With PBEsol, we obtain for YIr2B2 in Fddd, No. 70 a cell volume per atom of 14.3 Å^3/atom. Measurements on it find a volume of 14.40 Å³/atom (diffraction). Calculations on Ag4Al3 in I4/mmm, No. 139 with BLYP yield a cell volume per atom of 18.2 Å^3/atom. With optB88-vdW, we obtain for MgFeC2O6 in R-3, No. 148 a near-Fermi-level density of states (DOS, window half-width ≈ 0.4 eV) of 0.320 states/eV per atom, a spin polarisation near the Fermi level of -100 % and a maximum site-projected spin moment of 3.586 μB. Calculations on Zr substituting for Lu (site 3 of 4) in Sr3Lu4O9 in R3 (1 in 8) with MACE-MPA-0 (machine-learned potential) yield a ΔE_sub of 0.17 eV. Calculations on a (010) slab of suredaite (PbSnS3) (t_film = 7.8 Å) with PBEsol yield an E_vac − E_CBM of 3.93 eV. With vdW-DF3-opt1, we obtain for V2NiCu(110) in P4/mmm, No. 123 (t_film = 8.8 Å) (remark: doubtful: it includes the strain energy of another functional's geometry) a surface energy σ of 2.69 J/m². Calculations on Cr2TiHf2N5 in Imm2 with r²SCAN yield a unit-cell parameter a of 3.086 Å, a length of lattice vector b of 4.383 Å, a lattice parameter c of 15.12 Å, a theoretical density of 9.400 g/cm3, an average distance from each atom to its closest neighbor of 2.126 Å and a Cr–neighbour distance averaged over the 6 closest atoms of 2.138 Å. With r²SCAN+SOC, we obtain for a Bi-on-Sb substitution (8-fold site) in Nb2AlSb3 in P-4m2, No. 115 (1/24 substitution) (remark: doubtful: it includes the strain energy of another functional's geometry) a ΔE_sub of 1.24 eV.